HSE predicts that ScYSe₃ (P2₁/m) (on the lattice of ScBiSe3) (remark: without LO-TO splitting) has a highest Γ-point phonon frequency of 299 1/cm.

HSE gives Ca₃Ti₂O₇ (I4/mmm) a calculated bandgap of 3.43 eV. When Ca3Ti2O7 (Cmc21) is measured, the band gap is 3.94 eV (single crystal, 300 K, optical absorption).

PET-MAD-S 1.6 (machine-learned potential) predicts that BaGeP (P6̄m2) has an elastic stiffness c44 of 30.88 GPa and a ν_VRH of 0.386.

r²SCAN gives ZrSiC₂ (Cm) (remark: doubtful) a harmonic average of the effective mass of holes over crystal directions of 0.804 m_0.

vdW-DF2 predicts that NbRuNiCu (Pmmm) has a ΔEf of -0.17 eV per atom.

r²SCAN gives ScRhZn₂Cd₂ (Imm2) a volume of 16.8 Å³/atom.

r²SCAN+SOC predicts that MgIn₂ (P6̄2m) has a ΔEf of -0.04 eV per atom.

r²SCAN predicts that Ir₂PdAl₃ (P4/mmm) has a basal-plane ρe-ph at 300 K of 6.755 μΩ-cm, a ρph(300 K) along c of 4.882 μΩ-cm, a total EPC strength λ of 0.175 and a 300 K electron mean free path of 38.49 nm.

r²SCAN+D3(BJ) gives digallium pentatelluride (Cmc2₁) (remark: without LO-TO splitting) a highest Γ-point phonon frequency of 251 1/cm.

r²SCAN gives PbMg₄SeTe₄ (I4/mmm) (at 4 GPa) a volume of 25.2 Å³/atom.

HISS gives MnGaGe (P4/nmm) (-1.2% biaxial strain in the (100) plane) a net magnetic moment μ of 1.34 μB per atom. As measured, unstrained MnGaGe (Cu2Sb type, P4/nmm) has a saturation moment per atom of 0.553 μB.

GGA-PBEsol predicts that Ti₃RuCoCu (P4mm) has a volume of 13.6 Å³/atom.

GGA-PBEsol gives Ag₃InGa₂Te₆ (C2) a calculated bandgap of 0.00 eV.

GGA-PBEsol gives GeSiO4 (Cc) a volume of 15.6 Å³/atom.

HSE predicts that Co₂VSi₂ (I4/mmm) has a bulk modulus B0 of 213 GPa.

GGA-PBEsol predicts that Cd₄Hg₃S₆Se (R3m) (at 2 GPa) (remark: without LO-TO splitting) has a highest Γ-point phonon frequency of 304 1/cm.

SOGGA predicts that Mg₂CuAlSe₄ (I4̄2m) (+3% biaxial strain in the (100) plane, other dimensions held) has a ΔE vs. the undeformed cell of 15.57 meV/atom and an average in-plane normal stress (+ tensile, − compressive) of 3.380 GPa.

r²SCAN gives Ru2AlSi (Fm-3m) (+0.5% uniaxial strain along [110]) (remark: without LO-TO splitting) a highest Γ-point phonon frequency of 357 1/cm.

HSE predicts that Pb₃MgSnS₅ (R3m) has a crystal density of 6.310 g/cc, an average nearest-neighbor distance of 2.865 angstrom, a lattice constant a of 4.080 angstrom, a c-axis lattice parameter of 50.65 angstrom and an average Mg-site bond length (6 nearest neighbors) of 2.721 angstrom.

MACE-MPA-0 (machine-learned potential) gives CuPd₃Ni₄ (R3̄m) a VRH shear modulus G of 72.96 GPa, an isotropic Young's modulus in the Voigt–Reuss–Hill (VRH) scheme of 191.7 GPa, an elastic stiffness c11 of 283.6 GPa, an elastic stiffness c12 of 121.5 GPa, an elastic stiffness c13 of 103.9 GPa and an elastic stiffness c33 of 317.6 GPa.

r²SCAN+D3(BJ) predicts that NaLiCuPS₄ (I4̄) (-1.6% biaxial strain in the (001) plane) (remark: without LO-TO splitting) has a highest Γ-point phonon frequency of 534 1/cm.

DFT-LDA gives Pd₃FeZn₂ (P4/mmm) a net magnetic moment μ of 0.54 μB per atom.

GGA-PBEsol gives Ti₃VC₂Ga₂ (P3m1) a DOS near EF (about ±0.2 eV) of 0.435 states/eV per atom, a VRH shear modulus G of 114.8 GPa, an isotropic Young's modulus in the Voigt–Reuss–Hill (VRH) scheme of 277.3 GPa, an elastic stiffness c11 of 304.7 GPa, an elastic stiffness c12 of 71.67 GPa and an elastic stiffness c13 of 95.16 GPa.

GAM predicts that Ba₂SrMg₂As₄ (C2/m) has a volume of 30.1 Å³/atom.

r²SCAN gives AgNi₂Ga (P4/mmm) (remark: without LO-TO splitting) a highest Γ-point phonon frequency of 253 1/cm.

SCAN gives Cu₃BiS₄ (P4̄3m) (remark: doubtful: it includes the strain energy of another functional's geometry) a ΔEf of -0.26 eV per atom.

GGA-PBEsol predicts that La₄Ga₂O (I4/mmm) has a bulk modulus B0 of 61 GPa.

HISS gives BeHg₂TeSe₂ (Cmc2₁) a harmonic average of the effective mass of holes over crystal directions of 0.226 m_0 and a ΔE_mix vs. Cmc21 BeHg₂Te₃ and Cmc21 BeHg₂Se₃ of 16.15 meV/atom.

HSEsol+SOC predicts that NbPt4 (I4/m) has a DOS near EF (about ±0.4 eV) of 0.672 states/eV per atom.

HSE predicts that In₄NSbAs₂ (Pmm2) has a volume of 25.9 Å³/atom.

PBEsol+DMFT predicts that iron monogermanide (Pm3̄m) has a max. long-lived d moment (PM state) of 0.181 Bohr magnetons, a maximum short-time (τ = 0) d-shell moment of 1.673 Bohr magnetons and a quasiparticle mass enhancement 1/Z of 1.357.

PET-OMAD-S (machine-learned potential) gives SnHg₃SeTe₃ (R3m) a ΔEf of -0.14 eV per atom.